Simulation summary

Crystal & Space group & System & measured & Method & Remark & Result \\
\hline
Ca$_{3}$Pt$_{2}$Sn$_{3}$ & P$\bar{6}$2m & - & - & r²SCAN & - & ΔE$_{f}$ -0.8 eV/atom \\
YFe$_{4}$Zn$_{8}$ & I4/mmm & - & - & r²SCAN & - & ΔE$_{f}$ -0.1 eV/atom \\
FeSbO$_{4}$ (iron antimonate) & Cmmm & - & - & r²SCAN+rVV10 & - & V/N 11 Å^3/atom \\
Ag$_{2}$Pd$_{3}$O$_{8}$ & C2/m & - & - & r²SCAN & - & ρ$_{calc}$ 6.81 g cm⁻³; cohesive energy 3.48 eV/atom; density of states at the Fermi energy 0.376 per eV per atom \\
Ta$_{2}$V$_{3}$Os$_{2}$Si & Pm & - & - & r²SCAN & - & calculated energy gap 0.0 eV \\
CaRhAs & P2$_{1}$3 & - & - & r²SCAN & - & ρ$_{calc}$ 5.62 g cm⁻³; cohesive energy 4.42 eV/atom; density of states at the Fermi energy 0.23 per eV per atom \\
InReO$_{4}$F$_{2}$ & P1 & - & - & HSE & - & calculated direct band gap 4.47 eV \\
TlCr(SeO$_{4}$)$_{2}$ & P$\bar{3}$ & - & - & r²SCAN+rVV10 & - & maximum atomic magnetic moment μ$_{max}$ 2.40 μ_B; saturation magnetization 0.00 T; magnetic energy difference ΔE = E$_{other}$ − E$_{FM}$ (lowest-energy other order) -1 meV per magnetic atom \\
trirutile-type nickel antimonate & - & - & - & r²SCAN & - & ρ$_{calc}$ 6.60 g cm⁻³; decomposition energy (negative if stable) -131 meV/atom; cohesive energy 4.50 eV/atom \\
MnSbS & P21/c & - & - & GGA-PBE & - & maximum atomic magnetic moment μ$_{max}$ 1.13 μ_B; saturation magnetization 0.00 T; modulus of the electron spin polarization P(E$_{F}$) 0.0 %; magnetic energy difference ΔE = E$_{other}$ − E$_{FM}$ (lowest-energy other order) -3 meV per magnetic atom \\
Sc$_{3}$Cu$_{2}$Be$_{13}$ & P6/mmm & - & - & GGA-PBE & - & G 83 GPa; elastic modulus (E) 200 GPa \\
SmAu4Sn2 & I4/mmm & - & - & r²SCAN & - & V/N 22 Å^3/atom \\
HfNi$_{4}$Si$_{2}$ & P4$_{2}$/mnm & - & - & r²SCAN & - & net magnetization 0.0 μB per atom \\
Ca3Mn4Sc2O11 & C2/m & - & - & r²SCAN+U & - & V/N 12 Å^3/atom \\
FePtGe2 & C2/m & - & - & r²SCAN & - & maximum atomic magnetic moment μ$_{max}$ 2.18 μ_B; saturation magnetization 0.00 T; modulus of the electron spin polarization P(E$_{F}$) 0.0 %; magnetic energy difference ΔE = E$_{other}$ − E$_{FM}$ (lowest-energy other order) -61.4 meV per magnetic atom \\
ZrNi3Au2 & P63mc & no spin & - & r²SCAN & - & ρ$_{calc}$ 12.78 g cm⁻³; cohesive energy 4.76 eV/atom; density of states at the Fermi energy 0.33 per eV per atom \\
LiSnS2 & R-3m & - & - & GGA-PBE & - & G 28 GPa; elastic modulus (E) 71 GPa \\
Cu$_{2}$NiF$_{6}$ & P2$_{1}$/c & - & - & r²SCANh & - & net magnetization 0.0 μB per atom \\
KCdAs & P6$_{3}$/mmc & - & - & HSE & - & calculated direct band gap 0.55 eV \\
RbFe$_{2}$F$_{7}$ & Pmc2$_{1}$ & - & - & r²SCAN+U & - & V/N 14 Å^3/atom \\
Mn4P2S & I-4m2 & - & - & r²SCAN+rVV10 & - & maximum atomic magnetic moment μ$_{max}$ 4.07 μ_B; saturation magnetization 0.00 T; magnetic energy difference ΔE = E$_{other}$ − E$_{FM}$ (lowest-energy other order) -230 meV per magnetic atom \\
Y2Co11Ni6 & R-3m & double counting: fixed, kelvin: 600 & - & PBEsol+DMFT at 600 K with a fixed double counting & - & magnetic-ion character at the poorer band edge in DMFT, set to 0 if gapless or if a wide band determines the gap 0.0 % \\
BiAsO$_{3}$ & P2$_{1}$/m & - & - & r²SCAN & - & ΔE$_{f}$ -1.3 eV/atom \\
HgIBr (mercury(II) bromide iodide) & Cmc2$_{1}$ & - & - & r²SCAN+rVV10 & - & net magnetization 0.0 μB per atom \\
NiCrBO$_{4}$ & Pnma & - & - & r²SCAN & the magnetic order is undecided & maximum atomic magnetic moment μ$_{max}$ 2.38 μ_B; saturation magnetization 0.00 T; magnetic energy difference ΔE = E$_{other}$ − E$_{FM}$ (lowest-energy other order) -45 meV per magnetic atom \\
FeCH$_{3}$PO$_{3}$·H$_{2}$O & Pc & - & - & r²SCAN+rVV10 & - & maximum atomic magnetic moment μ$_{max}$ 3.38 μ_B; saturation magnetization 0.00 T; magnetic energy difference ΔE = E$_{other}$ − E$_{FM}$ (lowest-energy other order) -15 meV per magnetic atom \\
Os$_{2}$ZrSi & Fm$\bar{3}$m & NM calculation & - & r²SCAN & - & bulk modulus K 262 GPa \\
YSn & Cmcm & - & - & r²SCAN & - & ρ$_{calc}$ 6.26 g cm⁻³; decomposition energy (negative if stable) -17 meV/atom; cohesive energy 4.54 eV/atom; density of states at the Fermi energy 0.53 per eV per atom \\
ilmenite-type NiMnO3 & R-3 & - & - & r²SCAN+U & - & ρ$_{calc}$ 5.67 g cm⁻³; decomposition energy (negative if stable) -43 meV/atom \\
MnCu2Zn & Fm-3m & - & - & r²SCAN & - & maximum atomic magnetic moment μ$_{max}$ 3.84 μ_B; saturation magnetization 0.90 T; modulus of the electron spin polarization P(E$_{F}$) 30 %; magnetic energy difference ΔE = E$_{other}$ − E$_{FM}$ (lowest-energy other order) 72 meV per magnetic atom \\
CoO(OH) & C2/m & - & CoO(OH) (P63/mmc): volume = 7.77 Å³/atom (diffraction) & r²SCAN & - & V/N 8 Å^3/atom \\
HfTaOs$_{6}$B & P4/mmm & - & - & r²SCAN & - & net magnetization 0.0 μB per atom \\